Calculations on Pd<sub>2</sub>AsTe (P-6m2) with HSE yield a density of states within about 0.2 eV of the Fermi level of 0.456 states/eV per atom. Calculations on a neutral Sb self-interstitial in In<sub>5</sub>Al<sub>3</sub>As<sub>6</sub>Sb<sub>2</sub> (P1) (32-atom cell) with HSE yield a calculated gap between filled and empty levels of 0.000 eV. With HSEsol, we obtain for the (001) face of Pd<sub>8</sub>InGa<sub>2</sub> (Immm) (6.1 Å film) a calculated band gap of 0.00 eV. Experimentally, undoped Si (diamond, Fd-3m) has a band gap of 1.14 eV. With B1WC, we obtain for Fe at a substitutional site in Si (elemental silicon) (1 in 32) a calculated widest gap near the Fermi level of 1.236 eV and a calculated gap between filled and empty levels of 1.236 eV. With GGA-PBEsol, we obtain for CaCo<sub>5</sub>Zn<sub>7</sub> (C2) a density of states within about 0.4 eV of the Fermi level of 0.744 states/eV per atom, a spin polarisation near the Fermi level of -43.89 % and a largest spin moment on one atom of 1.361 μB. Calculations on the (001) face of CaSe<sub>2</sub>O<sub>5</sub> (calcium pyroselenite) (C2/c) (5.4 Å film) with r2SCAN+D3(BJ) yield an electron affinity of 2.49 eV. Calculations on a neutral Sr-on-Mg antisite defect in SrMg<sub>2</sub>Ag<sub>2</sub>Sn<sub>2</sub> (R-3m) (28-atom cell, from the pure elements) with SevenNet-l3i5 (machine-learned potential) yield a defect formation energy of 0.15 eV. Calculations on NiO<sub>2</sub>F (C222<sub>1</sub>) with GGA-PBEsol yield a bulk modulus of 100 GPa. With DFT-LDA, we obtain for a neutral vacancy on the Zr sublattice in a sheet of ZrF<sub>4</sub> (zirconium(IV) fluoride) (40-atom cell, Zr-rich) (remark: doubtful: it includes the strain energy of another functional's geometry) a defect formation energy of 23.17 eV. Calculations on Bi at the Sn position in HfTaSn<sub>2</sub>S<sub>8</sub> (C2/m) (1 in 4) with HSE06+D3(BJ) yield a density of states within about 0.4 eV of the Fermi level of 0.231 states/eV per atom. Calculations on the (311) face of IrSn<sub>2</sub> (Fm-3m) (5.7 Å film) with r²SCAN yield a surface energy of 1.19 J/m2. In the lab, Sr2Sb2O2Se3 (P21/c) shows a volume of 24.05 Å³/atom (295 K, diffraction). With GGA-PBEsol, we obtain for Sr<sub>2</sub>Sb<sub>2</sub>O<sub>2</sub>Se<sub>3</sub> (C2/m) a volume of 23.2 Å³/atom. With HSE, we obtain for the (10-10) face of MgCu<sub>3</sub>Ga<sub>2</sub> (P6<sub>3</sub>/mmc) (7.2 Å film) a work function of 4.22 eV. Calculations on Sn2SSeTe2 (C2/m) with GGA-PBEsol yield a density of states within about 0.4 eV of the Fermi level of 0.322 states/eV per atom. Calculations on BaSr<sub>2</sub>Si<sub>3</sub>O<sub>9</sub> (R3m) with r²SCAN yield an energy of mixing from BaSiO3 and SrSiO3 in the R-3m structure of 12.88 meV/atom. With mBJ, we obtain for S substituting for As in Al4PAsSb2 (Pmm2) (1 in 4) a calculated widest gap near the Fermi level of 1.157 eV and a calculated gap between filled and empty levels of 0.000 eV. Calculations on a neutral Al vacancy (14-fold site) in ZrCu4Al8 (Immm) (26-atom cell, from the pure elements) with r²SCAN yield a defect formation energy of 0.70 eV. Calculations on the (010) face of TlInF<sub>3</sub> (C2/m) (6.5 Å film) with HSE yield an electron affinity of 3.06 eV. With HSE, we obtain for the (11-20) face of BaTaRhO<sub>6</sub> (P312) (5.3 Å film) an ionization energy of 7.22 eV. With r²SCAN, we obtain for the (110) surface of Sc2PdAg (Fm-3m) (4.7 Å film) a work function of 3.47 eV. With GGA-PBEsol, we obtain for the (11-20) surface of Sr2PdAl (R3m) (8.7 Å film) a surface energy of 0.68 J/m2. Calculations on the (101) face of Zr<sub>4</sub>GaSi (P4/mcc) (4.1 Å film) with GGA-PBEsol yield a surface energy of 2.02 J/m2. With rVV10, we obtain for As substituting for S (next to 1 Nb and 2 Ta) in TaNb2WS8 (Pmm2) (1 in 16) a density of states within about 0.4 eV of the Fermi level of 0.605 states/eV per atom. With GGA-PBEsol, we obtain for Li<sub>2</sub>HgSiSe<sub>4</sub> (Pmn2<sub>1</sub>) a volume of 23.8 Å³/atom.